## monoclinic IrClBr3 (space group Cc)
r2SCAN meta-GGA results
density of states within about 0.2 eV of the Fermi energy: 0.565 states/eV per atom
spin polarisation near the Fermi level: -62.51 %
maximum spin magnetic moment on a single atom: 0.426 μB

## monoclinic Li2SnGeS4 (space group Cm)
r2SCAN meta-GGA results
electron effective mass: 0.51 m_e

## tetragonal Sc3Ni2Hg (space group P4/mmm), lattice fixed to that of Sc3Ni2Zn
DFT (PBEsol) results
remark: without LO-TO splitting
highest-frequency Γ mode without LO–TO splitting: 305 cm-1

## rhombohedral Cd2Zn2SeTe3 (space group R3m)
Stillinger-Weber (force field) results
V/N: 29.5 Å^3/atom

## rhombohedral GaAl4P4As (space group R3m)
DFT (PBEsol) results
B_0: 83 GPa

## SrLiAs (space group P63/mmc)
PBEsol+D3(BJ) results
V/N: 21.9 Å^3/atom
experiment: SrLiAs (Pnma): volume 23.13 Å³/atom (295 K, diffraction)

## rhombohedral KInCl3 (space group R3), biaxial ε_∥ = +1%, (0001) plane
GW (G₀W₀@HSE06) results
computed bandgap energy: 4.56 eV

## monoclinic BaC2 (space group C2/c), lattice fixed to that of SrC2
optB88-vdW results
computed bandgap energy: 1.18 eV